DFT results

| Compound | Space group | System | Theory | V/N [Å^3/atom] | observed |
|---|---|---|---|---|---|
| La3GeN | P4/mmm | - | r2SCAN | 25 | - |
| MnBe5P4 | I-4 | - | r2SCAN+rVV10 | 14 | - |
| CoTi2S4 (cobalt titanium sulfide) | No. 12 | - | r2SCAN | 16 | - |
| B2O3 | P61 | - | r2SCAN | 7 | B2O3 (P3121): volume = 9.05 Å³/atom (diffraction) |
| LiFeCoGe (lithium iron cobalt germanide) | No. 216 | no spin | r2SCAN | 11 | - |
| SiH2Cl2 | No. 60 | - | r2SCAN+rVV10 | 19 | - |
| Cs3V7O16 (cesium vanadium oxide) | No. 2 | - | r2SCAN+U | 19 | - |
| Cu2ZnO4 (copper zinc oxide) | No. 88 | - | r2SCAN | 10 | - |
| CaU3Sb2Te3 | P63/mcm | - | r2SCAN+rVV10 | 28 | - |
| Cr-Ni-Rh compound CrNiRh | No. 63 | - | r2SCAN | 13 | - |
| Cs2PtH2 (cesium platinum hydride) | No. 194 | - | HSEsol | 25 | - |
| KCaLaH6 (potassium calcium lanthanum hydride) | No. 174 | - | r2SCAN | 14 | - |